DFT results

r2SCAN+D3(BJ) run on orthorhombic In3AlP2As2 (space group No. 38), +1.5% axial strain along [001] at fixed cross-section finished: total energy per atom referenced to zero strain = 1.755 meV/atom, uniaxial stress (tension positive) = 1.475 GPa
DFT (PBEsol) run on tetragonal V3W intermetallic (space group No. 123) finished: ab-plane ρ × λ = 4.382 10⁻¹⁶ Ω m², product of resistivity and electron mean free path along the c direction = 4.168 10⁻¹⁶ Ω m²
M11-L run on rhombohedral GaAlB2N4 (space group No. 160), at a pressure of 5 GPa finished: calculated band-gap energy = 3.47 eV
PET-MAD-S 1.6+D3(BJ) (machine-learned potential) run on orthorhombic SbNbO4 (space group No. 36), (001)-plane biaxial strain: -0.8% (remark: without LO-TO splitting) finished: highest Γ-point phonon frequency = 874 1/cm
PET-OMAD-S (machine-learned potential) run on monoclinic Mg2Zn3CdSe4Te2 (space group No. 8) finished: polycrystalline transverse sound velocity = 1.909 km s⁻¹, elastic-constant Debye temperature T_D = 213.9 K
QSGW run on rutile SnO2 (space group P42/mnm), +2.4% uniaxial strain along [001] finished: calculated band-gap energy = 3.70 eV; vs observed: SnO2 (P42/mnm): band gap 3.6 eV (n-type)
PET-OMat-S (machine-learned potential) run on MgSiO3 post-perovskite, +3.38% shear, axes [010] and [100] (remark: without LO-TO splitting) finished: highest Γ-point phonon frequency = 787 1/cm; vs observed: unstrained MgSiO3 (R-3): highest zone-centre phonon 802 cm⁻¹ (powder, 293 K, Raman spectroscopy)
PET-MAD-S 1.6 (machine-learned potential) run on Ag4Al (space group Immm) finished: lowest Γ-point phonon frequency excluding acoustic modes (imaginary reported as negative) = 51.51 1/cm
vdW-DF3-opt2 run on tetragonal In4PAs2Sb (space group No. 111) finished: atomic volume = 29.7 Å³ per atom
DFT (r2SCAN) run on trigonal Sr3SSe2 (space group No. 164) finished: ΔE_f = -2.40 eV/atom
DFT (PBEsol) run on hexagonal Ti2RhPtZn2 intermetallic (space group No. 187) finished: second-order elastic constant C33 = 299.8 GPa, second-order elastic constant C44 = 28.73 GPa, VRH Poisson's ratio = 0.369, longitudinal wave velocity of the polycrystalline aggregate = 4.927 km s⁻¹, polycrystalline transverse sound velocity = 2.246 km s⁻¹, elastic-constant Debye temperature T_D = 310.6 K
r2SCAN50 run on AgAlS2 (space group R-3m) finished: calculated direct gap E_g,dir = 5.823 eV; vs observed: AgAlS2 (chalcopyrite, I-42d): band gap 3.13 eV
MACE-MPA-0 (machine-learned potential) run on orthorhombic SrTa2O6 (strontium tantalum oxide) (space group No. 55) finished: ΔE_f = -3.18 eV/atom
DFT (PBEsol) run on orthorhombic ScCoIr2B2 (scandium cobalt iridium boride) (space group No. 66) (remark: doubtful: the cell and its end members may not have kept one structure) finished: excess enthalpy over a mechanical mixture of P6/mmm ScIr3B2 and P6/mmm ScCo3B2 = -4.216 meV/atom
B3PW91 run on tetragonal Ag2ZnSiSe4 (space group No. 121), in the Ag2ZnSiS4 lattice finished: calculated direct gap E_g,dir = 2.246 eV
SevenNet-0 (machine-learned potential) run on orthorhombic CdSnO3 (cadmium tin oxide) (space group No. 63) (remark: without LO-TO splitting) finished: highest Γ-point phonon frequency = 602 1/cm
v2-sregTM run on L12 CrPt3 (space group Pm-3m), +2.25% biaxial strain in the (110) plane, other dimensions held finished: net magnetization = 0.71 Bohr magnetons per atom; vs observed: unstrained CrPt3 (Cu3Au type, Pm-3m): saturation moment per atom 0.545 μB (0 K, ordered state)
DFT (PBEsol) run on monoclinic AlGaPBi (space group No. 9) (remark: without LO-TO splitting) finished: highest Γ-point phonon frequency = 420 1/cm
DFT (r2SCAN) run on alpha-NaBH4 (space group No. 216) finished: atomic volume = 9.1 Å³ per atom
DFT (PBEsol) run on tetragonal GaAlBi2 intermetallic (space group No. 122) finished: atomic volume = 31.9 Å³ per atom
DFT (LDA) run on rhombohedral Sc4S3 (scandium sulfide) (space group No. 166) finished: DOS near E_F (about ±0.2 eV) = 0.608 states/eV per atom
DFT (r2SCAN) run on palmierite-type Sr3V2O8 finished: atomic volume = 14.1 Å³ per atom; vs observed: volume 14.10 Å³/atom (diffraction)
DFT (r2SCAN) run on tetragonal Cs2TiIBr4Cl (space group No. 107) finished: calculated band-gap energy = 1.38 eV
PET-OMat-S (machine-learned potential) run on Ni3Sn2Pb (space group R32) finished: isotropic shear modulus μ (Hill approximation) = 34.38 GPa, aggregate Young's modulus Y (VRH) = 92.50 GPa, second-order elastic constant C11 = 130.4 GPa, second-order elastic constant C12 = 93.11 GPa, second-order elastic constant C13 = 74.17 GPa, second-order elastic constant C33 = 153.6 GPa